compound & symmetry & functional & remark & net magnetic moment [μB per atom] & lab value \\
\hline
KNa₂Hg₃Sb₃ & P-62m, no. 189 & HSEsol & - & 0.00 & - \\
KAu & P63/mmc & BEEF-vdW & - & 0.00 & - \\
FeF₂ & C2/m, no. 12 & r²SCAN+U & the magnetic order is undecided & 0.00 & FeF2 (amorphous): saturation moment per atom = 1.3 μB (film, approximate; saturated at high field, below 21 K, magnetization) \\
elpasolite Rb₂NaYF₆ & Fm-3m, no. 225 & HSE & - & 0.00 & - \\
LiYF₄ & Cmcm, no. 63 & r²SCAN0 & - & 0.00 & - \\
LaBiOSe2 & P4/nmm & r²SCANh & - & 0.00 & - \\
LaZn₂ & P6/mmm, no. 191 & r²SCAN & - & 0.14 & - \\
Li₇Mn₃O₃F₇ & P4/mmm, no. 123 & r²SCAN+U & the magnetic order is undecided & 0.00 & - \\
ThTe₂Se & P2₁/m, no. 11 & HSEsol & - & 0.00 & - \\
AuPSe4 & P42/mcm & r²SCAN+rVV10 & - & 0.00 & - \\
Na₂PbI₄ & C2/m, no. 12 & r²SCAN+rVV10 & - & 0.00 & - \\
RbMoF₆ & P4₂/mcm, no. 132 & GGA-PBE & - & 0.00 & - \\
chalcopyrite MgSnP₂ & - & GGA-PBE & - & 0.00 & - \\
Cu₃AsS₄ & I-42m, no. 121 & HSE & - & 0.00 & - \\
GdCo₂Ni₄Si₄ & C2/m, no. 12 & r²SCAN & - & 0.00 & - \\
Tl₄HgSeS₂ & C2/m, no. 12 & r²SCAN+rVV10 & - & 0.00 & - \\
HgSc(CO3)2 & R-3 & r²SCAN & - & 0.00 & - \\
ScMgIn & Cmmm, no. 65 & r²SCAN & - & 0.00 & - \\
Rb2Te2 & Pbam & r²SCAN+rVV10 & - & 0.00 & - \\
Rb₂PtSe₂ & Immm, no. 71 & r²SCAN+rVV10 & - & 0.00 & - \\
Lu2Ir3Ge & P63/mmc & r²SCAN & - & 0.00 & - \\
KCoAsO4 & R-3 & r²SCAN+U+rVV10 & - & 0.00 & saturation moment per atom = 0.3143 μB (powder, in a saturating field, 2 K, SQUID magnetisation) \\
Zr₆TcSb₂ & P-62m, no. 189 & r²SCAN & - & 0.06 & - \\
LiPrAl2 & Cmcm & r²SCAN & 4f moments left out; the magnetic order is undecided & 0.04 & - \\
NiC4N3 & Fmmm & r²SCAN+rVV10 & - & 0.00 & - \\
HfVF8 & C2/c & r²SCAN+rVV10 & the magnetic order is undecided & 0.10 & - \\
SrV₂B₆ & Immm, no. 71 & r²SCAN & - & 0.00 & - \\
NiMnS₂ & P-3m1, no. 164 & r²SCAN & - & 1.75 & - \\
Ca & I4/mmm, no. 139 & r²SCAN & - & 0.00 & - \\
LaMnSbO₆ & P312, no. 149 & r²SCAN+U & - & 0.00 & - \\
CsCl-type ZrOs & - & GGA-PBE & - & 0.00 & - \\
BeCr₂Se₄ & Fd-3m, no. 227 & r²SCAN & - & 0.00 & - \\